r2SCAN meta-GGA gives CaO a r2SCAN-calculated ε$_{inf}$ of 3.52. Experimentally, it has an electronic permittivity of 3.4 (from n squared).
HSE06 hybrid DFT gives rhombohedral LiGaGe$_{2}$O$_{6}$ (R3) a magnetic moment per atom of 0.0 μB/atom.
r2SCAN+rVV10 predicts that ZnWN2 (P63/mmc) has a cell volume per atom of 10 Å³/atom.
r2SCAN meta-GGA gives L21 Cu$_{2}$TiAl a cell volume per atom of 13 Å³/atom. Experimentally, Cu2TiAl (Fm-3m) has a volume of 13.66 Å³/atom (diffraction).